Formula & Space group & System & Theory & Result & observed \\
\hline
B2SbP & P-4m2 & - & DFT-PBEsol & directionally averaged hole effective mass (harmonic mean) 0.238 m0; highest phonon frequency at q = 0 for the cell used in the calculation 723.4 1/cm; formation energy referenced to the F-43m phases of BP and BSb 134.4 meV per atom & - \\
cubic strontium difluoride & Fm-3m & -2.4% biaxial strain in the (001) plane & PBE+D3(BJ) & mean atomic volume 15.8 A^3/atom & unstrained SrF2 (Fm-3m): volume 16.26 Å³/atom (diffraction) \\